First-principles data

Ge3SiO8 in C2/m by SevenNet-l3i5 (machine-learned potential) -> average volume per atom 9.2 Å³ per atom
YMnCo in Imma, +1% biaxial strain in the (001) plane by MACE-MPA-0 (machine-learned potential) -> average volume per atom 16.5 Å³ per atom
antifluorite Li6CoO4 by GGA-PBE -> average volume per atom 9.1 Å³ per atom
KLiTa2O6 in R32 by MACE-MPA-0 (machine-learned potential) -> average volume per atom 12.4 Å³ per atom
TaVS5 in Pmm2 by r²SCAN (remark: doubtful: it relaxed to a cell whose proportions differ from the given one's by over 8%) -> average volume per atom 27.5 Å³ per atom
monoclinic GaAlO3, +1.5% biaxial strain in the (001) plane by GGA-PBEsol -> average volume per atom 10.3 Å³ per atom
palladium, at 7.5 GPa by r²SCAN -> average volume per atom 14.4 Å³ per atom [measured: Pd (Fm-3m) at ambient pressure: volume = 14.71 Å³/atom (diffraction)]
RbLiIBr in R3m by GGA-PBEsol -> average volume per atom 32.4 Å³ per atom
RbKCl2 in P4/mmm, -1.6% uniaxial strain along [001] by GGA-PBE -> average volume per atom 29.7 Å³ per atom
Pt2LaZn in P4/mmm by r²SCAN -> average volume per atom 19.2 Å³ per atom
SiIn in I-4m2 by GGA-PBE -> average volume per atom 21.6 Å³ per atom
In2AuAlSb4 in P-4m2 by vdW-DF-cx -> average volume per atom 32.6 Å³ per atom
Nb5Si3 in P63/mcm, -3% biaxial strain in the (11-20) plane by GGA-PBEsol -> average volume per atom 15.3 Å³ per atom [measured: unstrained Nb5Si3 (I4/mcm): volume = 15.91 Å³/atom (diffraction)]
DyFePb in Pnma by GGA-PBE -> average volume per atom 22.5 Å³ per atom
In2AlSb3 in P3m1 by MACE-MPA-0+D3(BJ) (machine-learned potential) -> average volume per atom 32.7 Å³ per atom
SiGe in Cm, at 2 GPa by GFN1-xTB (tight binding) -> average volume per atom 23.3 Å³ per atom
Na2TaNbO6 in R3 by GGA-PBEsol -> average volume per atom 11.9 Å³ per atom
Be3HgO4 in I-42m by GGA-PBE -> average volume per atom 9.2 Å³ per atom
Hf3NbO8 in Pm-3m, at 3 GPa by GGA-PBEsol -> average volume per atom 10.4 Å³ per atom
hcp yttrium by GGA-PBE -> average volume per atom 32.8 Å³ per atom [measured: volume = 33.01 Å³/atom (diffraction)]
SbTaCl8 in Cmmm by optB88-vdW -> average volume per atom 27.3 Å³ per atom
Ge4TeSe3 in R3m, +1.2% uniaxial strain along [0001] by GGA-PBEsol -> average volume per atom 23.3 Å³ per atom
cristobalite-like boron orthophosphate by revPBE -> average volume per atom 11.3 Å³ per atom [measured: volume = 10.38 Å³/atom (diffraction)]
TaWRu3Co3 in P4mm, +1.5% biaxial strain in the (001) plane by PET-MAD-S 1.6 (machine-learned potential) -> average volume per atom 13.2 Å³ per atom
HfZrTi2O8 in C222, +3% uniaxial strain along [010] by PET-MAD-S 1.6 (machine-learned potential) -> average volume per atom 12.9 Å³ per atom
Ge3N2P2 in Pm, -1% biaxial strain in the (001) plane by GGA-PBE -> average volume per atom 16.3 Å³ per atom
V2RuFe in P4/mmm by MACE-MPA-0 (machine-learned potential) -> average volume per atom 12.8 Å³ per atom
HfTi2O6 in C2 by SevenNet-0 (machine-learned potential) -> average volume per atom 20.7 Å³ per atom
PdNi in P-6m2, spins alternating (10-11) planes by GGA-PBE -> average volume per atom 13.4 Å³ per atom
GaAlBAs3 in P3m1, +0.8% biaxial strain in the (0001) plane by GGA-PBE -> average volume per atom 20.6 Å³ per atom
Pb2HfZrO6 in Fm-3m by GGA-PBEsol -> average volume per atom 14.0 Å³ per atom
silver(I) sulfide in Cmcm, started as P21/c by r²SCAN -> average volume per atom 20.4 Å³ per atom [measured: Ag2S (P21/c): volume = 18.93 Å³/atom (diffraction)]